- LiLa5Si4 (space group Amm2): DFT (PBE) volume per atom 28 Å³ per atom
- MnVC (space group I4̄m2): DFT (PBEsol) volume per atom 10 Å³ per atom
- PtNiGeSi (space group Pmn2₁): DFT (PBEsol) volume per atom 14 Å³ per atom
- SnSi (space group Pmma): PET-MAD-S 1.6 (machine-learned potential) volume per atom 27 Å³ per atom
- WMoSe4 (space group Cc): PBE+D3(BJ) volume per atom 20 Å³ per atom
- Cu₅PtCo (space group Cm): PET-OMat-S (machine-learned potential) volume per atom 12 Å³ per atom
- AlIn₄SbAs₄ (space group P1): DFT (PBE) volume per atom 30 Å³ per atom
- Ni₂Cu₃CoRh₂ (space group Fmm2): PET-OMat-S (machine-learned potential) volume per atom 12 Å³ per atom
- ordered WS₁.₅Se₀.₅ (space group Cm): rev-vdW-DF2 volume per atom 19 Å³ per atom
- ferroelectric lithium tantalate (space group R3c): SevenNet-0+D3(BJ) (machine-learned potential) volume per atom 11 Å³ per atom [measured: volume 10.57 Å³/atom (293 K, diffraction)]
- TaZr (space group Cmmm): DFT (PBEsol) volume per atom 19 Å³ per atom
- beta-nickel(II) sulfide: DFT (PBEsol) volume per atom 13 Å³ per atom [measured: volume 13.96 Å³/atom (diffraction)]
- PdCoAs (space group Pnma): DFT (PBE) volume per atom 14 Å³ per atom
- Rh₃Fe₃SiGe₂ (space group P6̄): SevenNet-l3i5 (machine-learned potential) volume per atom 14 Å³ per atom
- yttrium niobate (space group P2₁): DFT (PBEsol) volume per atom 12 Å³ per atom [measured: YNbO4 (C2/c): volume 12.36 Å³/atom (diffraction)]
- Sn₃S₄Se₂ (space group C2/m): PBE+D3(BJ) volume per atom 24 Å³ per atom